VTaNbC3 [I4mm] / LAK / volume per atom 11 Å^3/atom
TaNbO<sub>5</sub> [Cm, #8] / DFT (PBEsol) / volume per atom 14 Å^3/atom
ScNbSe<sub>4</sub> [P-6m2, #187] / PBE+D3(BJ) / volume per atom 22 Å^3/atom
PtNi2 [Immm] / MACE-MPA-0 (machine-learned potential) / volume per atom 13 Å^3/atom
MoSTe [Cm, #8] / DFT-LDA / volume per atom 21 Å^3/atom
Mg<sub>2</sub>SiO<sub>4</sub> (magnesium orthosilicate) [C2/m, #12], 7.5 GPa / r2SCAN meta-GGA / volume per atom 10 Å^3/atom; vs experimental value: Mg2SiO4 (Pnma) at ambient pressure: volume 10.37 Å³/atom (298 K, diffraction)
Mg<sub>3</sub>Zn [Pm-3m, #221] / DFT (PBEsol) / volume per atom 20 Å^3/atom
zinc-blende GaP [F-43m] / LAK / volume per atom 21 Å^3/atom; vs experimental value: volume 20.24 Å³/atom (diffraction)
Sr<sub>2</sub>TiSnO<sub>6</sub> [Fm-3m, #225], -1% (001) biaxial strain / SevenNet-l3i5 (machine-learned potential) / volume per atom 13 Å^3/atom
HfTi<sub>2</sub>SiO<sub>8</sub> [Pm, #6], +1.5% [010] uniaxial strain / r2SCAN meta-GGA / volume per atom 10 Å^3/atom
CdZn<sub>3</sub>O<sub>4</sub> [Cm, #8], -1% (100) biaxial strain / DFT (PBEsol) / volume per atom 13 Å^3/atom
D023 zirconium trialuminide, 4 GPa / EAM (force field) / volume per atom 18 Å^3/atom; vs experimental value: ZrAl3 (I4/mmm) at ambient pressure: volume 17.28 Å³/atom (diffraction)
ScInGeS [P3m1, #156] / PBE+D3(BJ) / volume per atom 24 Å^3/atom
ZrTi<sub>3</sub>O<sub>8</sub> [C222, #21] / GFN1-xTB (tight binding) / volume per atom 11 Å^3/atom
Ti<sub>2</sub>VMoN<sub>2</sub> [Imm2, #44] / PET-OMat-S (machine-learned potential) / volume per atom 12 Å^3/atom
CuCdInO<sub>3</sub> [P3m1, #156], 10 GPa / PET-MAD-S 1.6 (machine-learned potential) / volume per atom 11 Å^3/atom